| Formula | Space group | System | Theory | Theoretical E_g [eV] | measured |
|---|---|---|---|---|---|
| ScAl3N4 | Amm2 | - | r²SCAN | 3.39 | - |
| HgZn₄S₅ | #82 | - | HSE | 2.62 | - |
| Sr₂(O₂)F₂ | #12 | - | DD-r²SCANH with spin-orbit coupling | 7.59 | - |
| Ca₂SnO₄ | #55 | - | QSGW | 6.45 | band gap = 5.05 eV |
| α-AgGaO2 | R-3m | start: r²SCAN | GW (G0W0 from r²SCAN) | 2.15 | band gap = 2.5 eV (3-layer polytype, powder, diffuse reflectance) |
| Zr₂SnN | #194 | - | r²SCAN | 0.00 | - |
| Na2SnO3 | C2/m | - | HSE | 4.40 | Na2SnO3 (C2/c): band gap = 4.2 eV (powder, diffuse reflectance at room temperature) |
| Ti₄TaIr | #123 | - | r²SCAN | 0.00 | - |